Computed values

Ca5TaN4F2 (Amm2) by HSE06 => calculated Eg (direct) 1.23 eV, calculated Eg (with SOC) 1.04 eV
LiPuNS (R-3m, #166) by r2SCAN => calculated Eg (direct) 0.63 eV
keutschite (AgCu2AsS4) by GW (G0W0 from r2SCAN) => calculated Eg (direct) 1.00 eV, calculated Eg (with SOC) 0.99 eV, calculated minimum direct band gap with spin-orbit coupling 0.99 eV
Pu2N2F7 (Cmmm, #65) by r2SCAN+rVV10 => calculated Eg (direct) 0.11 eV
C12H16N4Na (C2/c, #15) by HSE06 => calculated Eg (direct) 1.08 eV
sulvanite (Cu3VS4) by GW (G0W0 from r2SCAN) => calculated Eg (direct) 2.25 eV, calculated Eg (with SOC) 1.95 eV, calculated minimum direct band gap with spin-orbit coupling 2.25 eV; vs experimental value: band gap = 1.55 eV (powder, optical spectroscopy)
AgCuZnSiTe4 (I-4, #82) by GW (G0W0 from r2SCAN) => calculated Eg (direct) 1.07 eV, calculated Eg (with SOC) 0.89 eV, calculated minimum direct band gap with spin-orbit coupling 0.89 eV
KAg2SbS4 (I-42m, #121), geometry: r2SCAN-rVV10 by G0W0 from PBE => calculated Eg (direct) 2.29 eV